[DFT (PBEsol)] monoclinic Mg2CdZn3O6 in Cm, #8: Hill shear modulus = 35.43 GPa, polycrystalline Young's modulus (Hill) = 97.25 GPa, Hill-averaged Poisson ratio = 0.372
[DFT (PBE)] cubic FeGeNi4O8 in F-43m, #216 (remark: not the ground state): cell volume per atom = 10.3 Å³/atom
[DFT (r2SCAN)] rhombohedral TiAl4 in R-3m, #166: N(E) within ~0.2 eV of EF = 0.506 states/eV per atom
[DFT (PBE)] antifluorite Rb2Se in Fm-3m, (111) surface, 4.6 Å film: specific surface energy = 0.14 J/m2
[HSE06@PBE] wurtzite ZnS in P63mc, (10-10) surface, 9.8 Å film: valence band maximum below the vacuum level = 6.77 eV [expt.: ZnS (phase not stated): ionisation energy = 7.5 eV (photothreshold)]
[PBE+D3(BJ)] trigonal ZnI2O6 in P3, #143, 2D form, 1 layer: E_form = -0.54 eV atom⁻¹
[DFT (PBEsol)] rock-salt SnTe in Fm-3m, (001) surface, 15.7 Å film: electron affinity = 3.91 eV [expt.: SnTe (cubic, Fm-3m): electron affinity = 4.5 eV (298 K)]
[DFT (LDA)] rhombohedral FeBr3 in R-3, #148, neutral interstitial Br, 32-atom cell (remark: doubtful): net μ_spin per cell = 0.070 Bohr magnetons, maximum atom-resolved spin moment = 3.564 Bohr magnetons
[WC] α-Hf(0001), 12.6 Å film: work function φ = 4.49 eV [expt.: Hf (hcp, P63/mmc): work function = 3.9 eV (photoemission)]
[PBE+D3(BJ)] cubic Ag(1 1 1) in Fm-3m, #225, 9.6 Å film: N(E) within ~0.2 eV of EF = 0.304 states/eV per atom
[DFT (PBE)] trigonal ordered In0.5Ga0.5Sb(11-20) in P3m1, #156, 6.7 Å film (remark: doubtful: it includes the strain energy of another functional's geometry): specific surface energy = 0.31 J/m2
[DFT (PBE)] N-phase NaNbO3, N incorporated on the O sublattice, 8.33% N: unit-cell edge length a = 5.584 Å, cell length c = 13.93 Å, average nearest-neighbor distance at the doped site = 1.975 Å, per-atom volume change ΔV/V0 = 1.145 %
[SevenNet-l3i5 (machine-learned potential)] CoZnTe2 in P-3m1: softest optical mode frequency at q = 0 (negative if unstable) = 30.40 cm⁻¹
[DFT (PBE)] tetragonal RuCuAl4 in P4/nmm, #129, Mn incorporated on the Ru sublattice, 1 in 4: ΔE_sub = 1.44 eV
[DFT (LDA)] orthorhombic TiSi in Cmmm, #65: N(E) within ~0.2 eV of EF = 0.601 states/eV per atom
[AM05] MoSi2-type Ti2Pd in I4/mmm, (100) surface, 6.2 Å film: work function φ = 3.11 eV
[DFT (LDA)] monoclinic Sn5ZnO6 in Pm, #6: reciprocal of the direction-averaged inverse hole effective mass = 0.874 mₑ
[DFT (LDA)] monoclinic NaSbO2 in C2/c, #15: theoretical band gap Eg = 1.05 eV
[PBE+D3(BJ)] rutile GeO2(1 0 0) in P42/mnm, #136, 8.9 Å film (remark: doubtful: it includes the strain energy of another functional's geometry): specific surface energy = 1.14 J/m2
[PW91] orthorhombic WP2, Ge incorporated on the P sublattice (4-fold site), 1 in 24: N(E) within ~0.4 eV of EF = 0.205 states/eV per atom
[PET-OMat-S (machine-learned potential)] rhombohedral WSiC2(11-20) in R3m, #160, 6.2 Å film: specific surface energy = 1.94 J/m2
[PBE+D3(BJ)] Pt2STe in R3m, sheet, 3 layers: cleavage energy Ecl = 0.98 J/m2
[DFT (PBEsol)] hexagonal CaNi4PbSi2 in P-6m2, #187, Cu incorporated on the Ni sublattice (7-fold site), 1 in 16: unit-cell edge length a = 3.903 Å, cell length c = 9.459 Å, mean dopant-site bond length (CN = 7) = 2.476 Å, per-atom volume change ΔV/V0 = 0.425 %
[DFT (PBEsol)] tetragonal Hf2ZrCN2 in I4mm, #107: N(E) within ~0.4 eV of EF = 0.246 states/eV per atom
[PBE+D3(BJ)] tetradymite-type Sb2SeTe2, 2D form, 3 layers: cleavage energy Ecl = 0.47 J/m2
[DFT (PBE)] rhombohedral ordered Sr0.5Ca0.5Br1.5Cl0.5 in R3m, #160: mass per unit volume = 3.558 g/cc, average nearest-neighbor distance = 3.038 Å, unit-cell edge length a = 5.118 Å, cell length c = 24.86 Å, mean bond length at the Cl site for 4-fold coordination = 3.096 Å, mean bond length at the Br site for 4-fold coordination = 3.136 Å
[DFT (PBEsol)] tetragonal WSi2 in I4/mmm, #139: unit-cell edge length a = 3.204 Å, cell length c = 7.820 Å [expt.: a = 3.214, c = 7.83 Å (diffraction)]
[HSE06@PBE] β-Ge3N4(0001), 7.7 Å film: electron affinity = 4.75 eV
[DFT (PBE)] hexagonal AgCuAl2O4 in P-6m2, #187, neutral missing Ag atom, 32-atom cell: mean outward relaxation of the nearest neighbours around the defect = 0.048 Å, maximum change in position of a host atom = 0.050 Å
[hybrid DFT (HSE06)] orthorhombic Al3NP2 in C222, #21, neutral antisite N on the P sublattice (site 1 of 3), 24-atom cell: theoretical widest DOS gap near the Fermi level EF = 0.766 eV, theoretical occupied-unoccupied gap = 0.766 eV
[DFT (PBEsol)] MgHgZnTe3 in P3m1: cell volume per atom = 31.9 Å³/atom
[DFT (PBEsol)] monoclinic NbWS4 in Cm, #8, 2D form, 2 layers: N(E) within ~0.2 eV of EF = 0.473 states/eV per atom